Computed values

AlB2-type ZrB2, +3.6% uniaxial deformation along [11-20]
functional: r²SCAN
remark: without LO-TO splitting
maximum zone-center phonon frequency (no LO-TO splitting): 766 1/cm

V2CN (P4/mmm, No. 123)
functional: PET-OMat-S (machine-learned potential)
remark: without LO-TO splitting
maximum zone-center phonon frequency (no LO-TO splitting): 631 1/cm

zinc blende ScP
functional: LDA
remark: without LO-TO splitting
maximum zone-center phonon frequency (no LO-TO splitting): 333 1/cm

Lu4AlNbO10 (Cc, No. 9)
functional: MACE-MPA-0 (machine-learned potential)
remark: without LO-TO splitting
maximum zone-center phonon frequency (no LO-TO splitting): 843 1/cm

MgCd2PAs (P3m1, No. 156)
functional: GGA-PBEsol
remark: without LO-TO splitting
maximum zone-center phonon frequency (no LO-TO splitting): 219 1/cm

Cs3YbF6 (Fm-3m, No. 225)
functional: GGA-PBE
remark: without LO-TO splitting
maximum zone-center phonon frequency (no LO-TO splitting): 455 1/cm

TiVZn6 (P4/mmm, No. 123)
functional: GGA-PBE
remark: without LO-TO splitting
maximum zone-center phonon frequency (no LO-TO splitting): 259 1/cm

Ca3O2Se (P-3m1)
functional: GGA-PBEsol
remark: without LO-TO splitting
maximum zone-center phonon frequency (no LO-TO splitting): 440 1/cm

cubic HfO2 (Fm-3m, No. 225)
functional: GGA-PBEsol
remark: without LO-TO splitting
maximum zone-center phonon frequency (no LO-TO splitting): 587 1/cm
expt.: HfO2 (monoclinic, P21/c): highest zone-centre phonon 774 cm⁻¹ (highest Raman-active mode, Raman spectroscopy)

In2Ga3AlN6 (P3m1, No. 156)
functional: SevenNet-0+D3(BJ) (machine-learned potential)
remark: without LO-TO splitting
maximum zone-center phonon frequency (no LO-TO splitting): 729 1/cm

Pb5C3Ge2 (P3m1, No. 156)
functional: PET-MAD-S 1.6 (machine-learned potential)
remark: without LO-TO splitting
maximum zone-center phonon frequency (no LO-TO splitting): 486 1/cm

Ba2ZrTiO6 (P4/mmm, No. 123), +1% biaxial (100) strain at constant perpendicular cell length
functional: GGA-PBEsol
remark: without LO-TO splitting
maximum zone-center phonon frequency (no LO-TO splitting): 660 1/cm

Ga2TeSe (P-6m2, No. 187), at 3 gigapascals
functional: PET-MAD-S 1.6+D3(BJ) (machine-learned potential)
remark: without LO-TO splitting
maximum zone-center phonon frequency (no LO-TO splitting): 320 1/cm

AsAlN2 (P3m1, No. 156)
functional: GGA-PBEsol
remark: without LO-TO splitting
maximum zone-center phonon frequency (no LO-TO splitting): 843 1/cm

hcp Al, under biaxial strain of -2.4% in the (0001) plane
functional: GGA-PBEsol
remark: without LO-TO splitting
maximum zone-center phonon frequency (no LO-TO splitting): 309 1/cm

HfZrO4 (I-4m2, No. 119)
functional: GGA-PBE
remark: without LO-TO splitting
maximum zone-center phonon frequency (no LO-TO splitting): 617 1/cm

Hg2SSe (P3m1, No. 156)
functional: GGA-PBEsol
remark: without LO-TO splitting
maximum zone-center phonon frequency (no LO-TO splitting): 243 1/cm

Cs3Cl2Br (Immm, No. 71), -1.2% uniaxial deformation along [100]
functional: GGA-PBEsol
remark: without LO-TO splitting
maximum zone-center phonon frequency (no LO-TO splitting): 116 1/cm

Ga2In3BN6 (Amm2)
functional: GFN1-xTB (tight binding)
remark: without LO-TO splitting
maximum zone-center phonon frequency (no LO-TO splitting): 1194 1/cm

ilmenite ZnSnO3, under biaxial strain of +0.5% in the (0001) plane
functional: rigid-ion Morse (force field)
remark: without LO-TO splitting
maximum zone-center phonon frequency (no LO-TO splitting): 750 1/cm

Ti2NbVO8 (Pmmm, No. 47)
functional: PET-OMat-S (machine-learned potential)
remark: without LO-TO splitting
maximum zone-center phonon frequency (no LO-TO splitting): 740 1/cm

chalcopyrite LiInTe2 (I-42d), +1.5% biaxial strain in the (001) plane
functional: GGA-PBEsol
remark: without LO-TO splitting
maximum zone-center phonon frequency (no LO-TO splitting): 322 1/cm

Mg4Ta2Se9 (P-3c1, No. 165)
functional: GGA-PBEsol
remark: without LO-TO splitting
maximum zone-center phonon frequency (no LO-TO splitting): 276 1/cm

ceria (CeO2) (Fm-3m, No. 225), under biaxial strain of -1% in the (001) plane
functional: GGA-PBEsol
remark: without LO-TO splitting
maximum zone-center phonon frequency (no LO-TO splitting): 452 1/cm
expt.: unstrained CeO2 (cubic fluorite, Fm-3m): highest zone-centre phonon 464 cm⁻¹ (ceramic, 300 K, Raman scattering)